Calculated properties

| formula | symmetry | theory | result | experimental value |
|---|---|---|---|---|
| GdKRb2Cl6 | Fm-3m, #225 | r2SCAN+rVV10 | local magnetic moment on Gd 6.94 μ_B | - |
| AlIr2Fe4Si | P-4m2, #115 | r2SCAN | local magnetic moment on Ir 0.33 μ_B; local magnetic moment on Al -0.06 μ_B; local magnetic moment on Si -0.06 μ_B | - |
| Mg3Zr3N | Fd-3m | r2SCAN | local magnetic moment on Zr 0.11 μ_B | - |
| BaMnSe2O8 | R-3, #148 | r2SCAN+U | local magnetic moment on Mn 4.30 μ_B | - |
| NiFe | P-3m1, #164 | r2SCAN | local magnetic moment on Fe 2.84 μ_B; local magnetic moment on Ni 0.77 μ_B | Fe0.5Ni0.5 (alloy, Fm-3m): ordered moment = 2.54 μB (single crystal, for Fe, 300 K, disordered, neutron scattering); NiFe (alloy, Fm-3m): ordered moment = 0.6 μB (for Ni, neutron diffuse scattering) |
| NiCo3 | P6_3/mmc, #194 | r2SCAN | local magnetic moment on Co 1.94 μ_B; local magnetic moment on Ni 0.71 μ_B | - |
| PuNaCsCl6 | P-31c, #163 | r2SCAN+U | local magnetic moment on Pu 3.86 μ_B | - |
| CeCaNaBr6 | P-31c, #163 | r2SCAN+U | local magnetic moment on Ce 1.01 μ_B | - |
| C8H6CuN8 | C2/c, #15 | r2SCAN+rVV10 | local magnetic moment on Cu 0.69 μ_B | - |
| elpasolite FeKRb2F6 | - | r2SCAN+U | local magnetic moment on Fe 4.09 μ_B; local magnetic moment on F 0.09 μ_B | - |
| AuRhNiSc | Pmmm, #47 | r2SCAN | local magnetic moment on Sc -0.06 μ_B; local magnetic moment on Ni 0.51 μ_B; local magnetic moment on Rh 0.22 μ_B; local magnetic moment on Au 0.04 μ_B | - |
| Co8Mg3Y | R3m, #160 | r2SCAN | local magnetic moment on Y -0.28 μ_B | - |
| Ir2Ni5Fe5 | C2/m, #12 | r2SCAN | local magnetic moment on Ir 0.58 μ_B | - |
| Sn2PuRbF8 | P2/m, #10 | r2SCAN+rVV10 | local magnetic moment on Pu 4.32 μ_B | - |
| Ga2CoY6 | P-62m, #189 | r2SCAN | local magnetic moment on Co -1.04 μ_B; local magnetic moment on Ga -0.08 μ_B | - |
| PaCeRb2Te4 | P2/m, #10 | r2SCAN+rVV10 | local magnetic moment on Ce 1.15 μ_B; local magnetic moment on Pa 1.50 μ_B | - |
| VMnFeIr | F-43m | r2SCAN | local magnetic moment on V -0.83 μ_B; local magnetic moment on Mn 3.47 μ_B; local magnetic moment on Fe 2.26 μ_B; local magnetic moment on Ir 0.34 μ_B | - |
| K2LiPuCl6 | P21/c | r2SCAN+U | local magnetic moment on Pu 4.71 μ_B | - |
| CrCeBa3S6 | R-3c, #167 | r2SCAN+rVV10 | local magnetic moment on Ce 0.97 μ_B | - |
| Bi4Pd15Fe | P4/mmm, #123 | r2SCAN | local magnetic moment on Fe 3.59 μ_B | - |
| NpLa3Ba2N6 | C2/m, #12 | r2SCAN | local magnetic moment on Np 1.39 μ_B | - |
| VLi2K3F8 | P-3m1, #164 | r2SCAN+U | local magnetic moment on V 1.53 μ_B | - |
| Ni14CrAs | P4/mmm, #123 | r2SCAN | local magnetic moment on Cr -2.74 μ_B | - |
| calcium iridate (CaIrO3) | R-3c, #167 | r2SCAN | local magnetic moment on Ir 0.47 μ_B; local magnetic moment on O 0.11 μ_B | - |
| plutonium diselenide (PuSe2) | P4/nmm, #129 | r2SCAN | local magnetic moment on Pu 4.87 μ_B | - |
| Am3LaN4 | Cmmm, #65 | r2SCAN | local magnetic moment on La 0.08 μ_B | - |
| PuCeKS4 | Imma, #74 | r2SCAN+rVV10 | local magnetic moment on Ce 0.64 μ_B; local magnetic moment on Pu 4.33 μ_B | - |
| Mn2AmCmO6 | Pmn2_1, #31 | r2SCAN+U | local magnetic moment on Mn -3.33 μ_B; local magnetic moment on Am 5.39 μ_B; local magnetic moment on Cm 6.39 μ_B | - |
| Y2VO5 | P212121 | r2SCAN+U | local magnetic moment on V 0.76 μ_B | - |
| AmPb6F15 | R3m, #160 | r2SCAN | local magnetic moment on Am 5.53 μ_B | - |
| Cs2CmCl8 | C2/m, #12 | r2SCAN+rVV10 | local magnetic moment on Cm 6.36 μ_B | - |
| AgNiSr3 | C2/m, #12 | r2SCAN | local magnetic moment on Ni 0.32 μ_B | - |